compound & space group & case & theory & mean atomic volume [Å³ per atom] & experimental value \\
\hline
cubic Al$_{2}$Pd & Fm-3m & ε$_{biax}$ = -0.5% in the (110) plane & SevenNet-l3i5 (machine-learned potential) & 17 & - \\
W2Pd3Pt3 & C222 & - & HSE06 & 15 & - \\
trigonal ordered Si$_{0.5}$Ge$_{0.125}$Sn$_{0.375}$ & P3m1 & ε$_{biax}$ = +0.8% in the (0001) plane & N12 & 25 & - \\
VMn2 & Fd-3m & - & PBEsol & 11 & - \\
tetragonal Sn$_{4}$CuPd & P4/mmm & +0.75% [001] uniaxial strain & PBEsol & 22 & - \\
rhombohedral CH$_{6}$F$_{6}$N$_{3}$Bi & R-3m & - & r2SCAN+D3(BJ) & 10 & - \\
tetragonal AlGaAu$_{2}$Y & P4/nmm & - & PET-MAD-S 1.6 (machine-learned potential) & 19 & - \\
rhombohedral Ni$_{3}$CoSi$_{4}$ & R3 & ε$_{biax}$ = +3% in the (11-20) plane & r2SCAN & 11 & - \\
HfSe3 & Cmcm & +1% biaxial strain in the (010) plane & r2SCAN+D3(BJ) & 24 & - \\
trigonal Sn$_{2}$Ta$_{2}$NiCo$_{6}$ & P3m1 & - & HSE06 & 13 & - \\
27R-SiC & R3m & - & GFN1-xTB (tight binding) & 11 & volume 10.34 Å³/atom (27-layer polytype, diffraction) \\
monoclinic Si$_{2}$C$_{3}$ & C2/m & +1% [100] uniaxial strain & PBEsol & 10 & - \\
trigonal Mo$_{2}$TiSi$_{3}$C$_{6}$ & P3m1 & - & PBEsol & 12 & - \\
orthorhombic AgMg$_{2}$F$_{5}$ & Cmcm & ε$_{biax}$ = +1% in the (001) plane & SevenNet-l3i5 (machine-learned potential) & 13 & - \\
Sr2SiS4 & P21/m & - & PET-OMat-S (machine-learned potential) & 25 & - \\
orthorhombic Ti$_{5}$Ge & Cmmm & - & r2SCAN & 16 & - \\